Task: estimate the r²SCAN+U and HSE06 result for ZnGaVO4 [C2/m].
Answer: optical permittivity ε$_{opt}$ 4.02, ionic contribution to the dielectric constant 6.90, index of refraction 2.01, optical anisotropy Δn 0.081, optical reflectivity at photon energies below E$_g$ 0.112 and electronic polarizability 8.83 Å³ per formula unit

Q: What does HSE06 hybrid DFT give for CsY(SeO$_3$)$_2$ [Pa$\bar{3}$]?
A: The optical permittivity ε$_{opt}$ is 3.07, the index of refraction is 1.75, the optical anisotropy Δn is 0.000, the optical reflectivity at photon energies below E$_g$ is 0.075 and the electronic polarizability is 16.9 Å³ per formula unit.

Q: What does r2SCAN meta-GGA give for KSbClF$_3$ [Pbca]?
A: The optical permittivity ε$_{opt}$ is 2.73, the ionic contribution to the dielectric constant is 6.38, the index of refraction is 1.65, the optical anisotropy Δn is 0.098, the optical reflectivity at photon energies below E$_g$ is 0.061 and the electronic polarizability is 10.4 Å³ per formula unit.

Q: What does r2SCAN meta-GGA give for Ba2Y2O5 [C2/m]?
A: The optical permittivity ε$_{opt}$ is 3.91, the ionic contribution to the dielectric constant is 12.7, the index of refraction is 1.98, the optical anisotropy Δn is 0.022, the optical reflectivity at photon energies below E$_g$ is 0.108 and the electronic polarizability is 18.4 Å³ per formula unit.

Task: estimate the HSE06 hybrid DFT result for Lu$_3$TaO$_7$ [Cmcm].
Answer: optical permittivity ε$_{opt}$ 4.14, index of refraction 2.04, optical anisotropy Δn 0.010, optical reflectivity at photon energies below E$_g$ 0.116 and electronic polarizability 16.8 Å³ per formula unit

Task: estimate the r2SCAN meta-GGA result for KNaS$_2$O$_7$ [P$\bar{1}$].
Answer: optical permittivity ε$_{opt}$ 2.25, ionic contribution to the dielectric constant 3.79, index of refraction 1.50, optical anisotropy Δn 0.048, optical reflectivity at photon energies below E$_g$ 0.040 and electronic polarizability 10.7 Å³ per formula unit

Q: What does HSE06 hybrid DFT give for Li2EuSiO4 [P3121]?
A: The optical permittivity ε$_{opt}$ is 3.03, the index of refraction is 1.74, the optical anisotropy Δn is 0.007, the optical reflectivity at photon energies below E$_g$ is 0.073 and the electronic polarizability is 8.66 Å³ per formula unit.

Task: estimate the HSE06 hybrid DFT result for NaCr$_5$Se$_8$ [C2/m].
Answer: optical permittivity ε$_{opt}$ 10.2, index of refraction 3.20, optical anisotropy Δn 0.448, optical reflectivity at photon energies below E$_g$ 0.274 and electronic polarizability 54.2 Å³ per formula unit

Q: What does HSE06 hybrid DFT give for Ge(SeO3)2 [P21/c]?
A: The optical permittivity ε$_{opt}$ is 3.20, the index of refraction is 1.79, the optical anisotropy Δn is 0.116, the optical reflectivity at photon energies below E$_g$ is 0.080 and the electronic polarizability is 12.9 Å³ per formula unit.

Q: What does HSE06 hybrid DFT give for Ni3(BO3)2 [Pnnm]?
A: The optical permittivity ε$_{opt}$ is 3.61, the index of refraction is 1.90, the optical anisotropy Δn is 0.056, the optical reflectivity at photon energies below E$_g$ is 0.096 and the electronic polarizability is 11.1 Å³ per formula unit.

Task: estimate the HSE06 hybrid DFT result for La2MnSbO7 [Imma].
Answer: optical permittivity ε$_{opt}$ 4.45, index of refraction 2.11, optical anisotropy Δn 0.190, optical reflectivity at photon energies below E$_g$ 0.127 and electronic polarizability 18.9 Å³ per formula unit

Task: estimate the r²SCAN and r²SCAN+rVV10 result for Hg2As3Br [C2/c].
Answer: optical permittivity ε$_{opt}$ 11.7, ionic contribution to the dielectric constant 7.68, index of refraction 3.42, optical anisotropy Δn 0.374, optical reflectivity at photon energies below E$_g$ 0.300 and electronic polarizability 28.5 Å³ per formula unit

Task: estimate the HSE06 hybrid DFT result for Cu$_3$TeS$_3$Cl [R3m].
Answer: optical permittivity ε$_{opt}$ 7.00, index of refraction 2.65, optical anisotropy Δn 0.318, optical reflectivity at photon energies below E$_g$ 0.204 and electronic polarizability 25.5 Å³ per formula unit

Q: What does r²SCAN and r²SCAN+rVV10 give for K$_2$PtAs$_2$ [Cmcm]?
A: The optical permittivity ε$_{opt}$ is 8.82, the ionic contribution to the dielectric constant is 4.08, the index of refraction is 2.97, the optical anisotropy Δn is 1.046, the optical reflectivity at photon energies below E$_g$ is 0.246 and the electronic polarizability is 23.5 Å³ per formula unit.

Q: What does HSE06 hybrid DFT give for trirutile zinc antimonate?
A: The optical permittivity ε$_{opt}$ is 3.98, the index of refraction is 1.99, the optical anisotropy Δn is 0.090, the optical reflectivity at photon energies below E$_g$ is 0.110 and the electronic polarizability is 12.1 Å³ per formula unit.

Q: What does r²SCAN and r²SCAN+rVV10 give for rock-salt RbI [Fm-3m]?
A: The optical permittivity ε$_{opt}$ is 2.70, the ionic contribution to the dielectric constant is 1.86, the index of refraction is 1.64, the optical anisotropy Δn is 0.000, the optical reflectivity at photon energies below E$_g$ is 0.059 and the electronic polarizability is 8.41 Å³ per formula unit.
Experiment gives it an electronic permittivity of 2.6 and a refractive index of 1.605 (extrapolated to infinite wavelength).

Q: What does PBEsol+U give for α-potassium tetrafluoroargentate(II)?
A: The optical permittivity ε$_{opt}$ is 2.54, the ionic contribution to the dielectric constant is 3.36, the index of refraction is 1.59, the optical anisotropy Δn is 0.072, the optical reflectivity at photon energies below E$_g$ is 0.052 and the electronic polarizability is 10.3 Å³ per formula unit.

Task: estimate the HSE06 hybrid DFT result for magnesium orthotellurate [R$\bar{3}$].
Answer: optical permittivity ε$_{opt}$ 3.04, index of refraction 1.74, optical anisotropy Δn 0.014, optical reflectivity at photon energies below E$_g$ 0.073 and electronic polarizability 10.6 Å³ per formula unit

Q: What does HSE06 hybrid DFT give for AgMg$_2$AlSe$_4$ [I$\bar{4}$2m]?
A: The optical permittivity ε$_{opt}$ is 4.95, the index of refraction is 2.23, the optical anisotropy Δn is 0.048, the optical reflectivity at photon energies below E$_g$ is 0.144 and the electronic polarizability is 27.3 Å³ per formula unit.

Task: estimate the r²SCAN+U+rVV10 and HSE06 result for CoSeO₃·H₂O [#14].
Answer: optical permittivity ε$_{opt}$ 3.13, ionic contribution to the dielectric constant 3.12, index of refraction 1.77, optical anisotropy Δn 0.151, optical reflectivity at photon energies below E$_g$ 0.077 and electronic polarizability 8.56 Å³ per formula unit

Q: What does r²SCAN and r²SCAN+rVV10 give for Ag$_2$HgSiTeS$_3$ [Cm]?
A: The optical permittivity ε$_{opt}$ is 7.83, the ionic contribution to the dielectric constant is 7.00, the index of refraction is 2.80, the optical anisotropy Δn is 0.184, the optical reflectivity at photon energies below E$_g$ is 0.224 and the electronic polarizability is 31.5 Å³ per formula unit.

Q: What does r²SCAN and r²SCAN+rVV10 give for AgMg$_2$AlTe$_4$ [I$\bar{4}$2m]?
A: The optical permittivity ε$_{opt}$ is 6.07, the ionic contribution to the dielectric constant is 2.02, the index of refraction is 2.46, the optical anisotropy Δn is 0.050, the optical reflectivity at photon energies below E$_g$ is 0.178 and the electronic polarizability is 38.1 Å³ per formula unit.

Task: estimate the r2SCAN meta-GGA result for GaAlO$_3$ [Pna2$_1$].
Answer: optical permittivity ε$_{opt}$ 3.43, ionic contribution to the dielectric constant 11.1, index of refraction 1.85, optical anisotropy Δn 0.030, optical reflectivity at photon energies below E$_g$ 0.089 and electronic polarizability 5.09 Å³ per formula unit

Task: estimate the r²SCAN and r²SCAN+rVV10 result for HgCd$_3$Te$_4$ [P$\bar{4}$m2].
Answer: optical permittivity ε$_{opt}$ 8.76, ionic contribution to the dielectric constant 4.27, index of refraction 2.96, optical anisotropy Δn 0.032, optical reflectivity at photon energies below E$_g$ 0.245 and electronic polarizability 47.7 Å³ per formula unit